With HSE, we obtain for AlCoRhNi in #47 (remark: doubtful: it relaxed to a cell whose proportions differ from the given one's by over 8%) a min. optical phonon freq. at Γ (imag. as negative) of 158.7 cm-1.
With PET-MAD-S 1.6 (machine-learned potential), we obtain for HfMoTi$_{2}$N$_{4}$ in #25 a G$_{VRH}$ of 190.0 GPa, a Young's modulus (Voigt–Reuss–Hill average) of 456.4 GPa, an isotropic Poisson ratio (VRH) of 0.201, a longitudinal sound velocity v$_{l}$ (polycrystalline) of 7.597 km/s, an isotropic aggregate V$_{S}$ of 4.646 km/s and a Θ$_{D}$ (elastic) of 707.6 K.
Calculations on RbAcS$_{2}$ in #194 with SevenNet-0 (machine-learned potential) yield an E$_{form}$ of -1.9 eV per atom.
With SevenNet-0 (machine-learned potential), we obtain for Ba$_{3}$OS$_{2}$ in #164 a volume per atom of 29 Å³ per atom.
With HSE, we obtain for MgZn5S2Te4 in Cm an average distance between Zn and its 4 nearest neighbours of 2.570 Å and an average distance between Mg and its 4 nearest neighbours of 2.638 Å.
With HSE, we obtain for Y$_{2}$ScMg in #99 a density of states N(E) averaged over approximately E$_{F}$ ± 0.2 eV of 0.943 states/eV per atom and a Fermi-surface average of v$_{F}$ of 2.619 10⁵ m/s.
With r²SCAN, we obtain for Cr$_{2}$Co in #227 a unit cell dimension a of 6.457 Å, a volumetric mass density of 8.038 g/cm^3, an average distance from each atom to its closest neighbor of 2.414 Å, a shortest Cr–X distance (X in the first shell) of 2.283 Å and a largest Cr–ligand distance in the first coordination shell of 2.283 Å.
With GGA-PBEsol, we obtain for cuprous phosphide in #182 a volume per atom of 14 Å³ per atom. Experiment gives Cu3P (P63cm) a volume of 12.48 Å³/atom (diffraction).
With MACE-MPA-0 (machine-learned potential), we obtain for CsKCdO2 in C2/m a compression modulus of 24 GPa.
Calculations on Ti$_{2}$GaN in #166 (at 10 gigapascals) with HSE yield a min. optical phonon freq. at Γ (imag. as negative) of 148.0 cm-1.
With r2SCAN+rVV10, we obtain for MgMnCo$_{2}$ in #123 (biaxially strained by -2.25% in the (001) plane) a density of states N(E) averaged over approximately E$_{F}$ ± 0.2 eV of 0.757 states/eV per atom, a Fermi-surface average of v$_{F}$ of 2.608 10⁵ m/s, a spin polarization around the Fermi energy of 10.63 %, a largest single-site spin moment (m$_{max}$) of 2.493 Bohr magnetons, a strain energy of 9.218 meV/atom and a direction-averaged in-plane stress σ$_{ip}$ (positive for tension) of -5.439 GPa.
Calculations on AlSnCu in #46 with HSE yield a calculated band-gap energy of 0.0 eV.
With HSE03+SOC, we obtain for PtCdAgZn in #99 (remark: doubtful: it relaxed to a cell whose proportions differ from the given one's by over 8%) a calculated band-gap energy of 0.0 eV.
Calculations on Pd$_{2}$AlGaTe$_{8}$ in #2 with PET-OMat-S (machine-learned potential) yield a G$_{VRH}$ of 20.15 GPa, a Young's modulus (Voigt–Reuss–Hill average) of 53.92 GPa, a highest Γ-point phonon frequency of the simulation cell of 273.8 cm-1, a ΔE$_{mix}$ vs. C2/m PdAlTe$_{4}$ and C2/m PdGaTe$_{4}$ of 0.899 meV/atom, an isotropic Poisson ratio (VRH) of 0.338 and a longitudinal sound velocity v$_{l}$ (polycrystalline) of 3.429 km/s.
With r²SCAN, we obtain for NbVFe in #74 (biaxially strained by +1.2% in the (010) plane) a density of states N(E) averaged over approximately E$_{F}$ ± 0.2 eV of 1.191 states/eV per atom, a strain energy of 5.108 meV/atom and a direction-averaged in-plane stress σ$_{ip}$ (positive for tension) of 4.707 GPa.
With MACE-MPA-0 (machine-learned potential), we obtain for La$_{6}$N$_{4}$TeS in #12 an E$_{form}$ of -1.5 eV per atom.
Calculations on MgLa$_{2}$SnO$_{6}$ in #148 (ε_[0001] = +2.4%, uniaxial) with r²SCAN (remark: without LO-TO splitting) yield a highest phonon wavenumber at q = 0 (without LO–TO splitting) of 672 cm-1. Experiment gives unstrained MgLa2SnO6 (P21/c) a highest zone-centre phonon of 668.6 cm⁻¹ (powder, Raman).
Calculations on Zr$_{2}$N$_{2}$O in #139 with DFT-LDA yield a calculated minimum direct band gap of 1.829 eV.
With GGA-PBEsol, we obtain for Ni$_{4}$Au in #166 (at 4 gigapascals) a density of states N(E) averaged over approximately E$_{F}$ ± 0.2 eV of 1.506 states/eV per atom, a spin polarization around the Fermi energy of -75.67 % and a largest single-site spin moment (m$_{max}$) of 0.680 Bohr magnetons.
Calculations on Cd$_{3}$Hg$_{3}$S$_{2}$Se$_{4}$ in #156 with r2SCAN+D3(BJ)-ATM yield a calculated minimum direct band gap of 0.148 eV.
With PET-OMAD-S (machine-learned potential), we obtain for RbLuO2 in P63/mmc a volume per atom of 16 Å³ per atom. In the lab, RbLuO2 (R-3m) shows a volume of 15.98 Å³/atom (diffraction).
Calculations on TiWTaC$_{3}$ in #44 with SevenNet-l3i5 (machine-learned potential) yield a min. optical phonon freq. at Γ (imag. as negative) of 68.69 cm-1.
With r2SCAN+rVV10, we obtain for Al$_{4}$As$_{3}$Sb in #25 (biaxially strained by +1% in the (001) plane) a strain energy of 1.591 meV/atom and a direction-averaged in-plane stress σ$_{ip}$ (positive for tension) of 1.062 GPa.
With SevenNet-0+D3(BJ) (machine-learned potential), we obtain for KAlSiO4 in I-4 (remark: without LO-TO splitting) a highest phonon wavenumber at q = 0 (without LO–TO splitting) of 993 cm-1.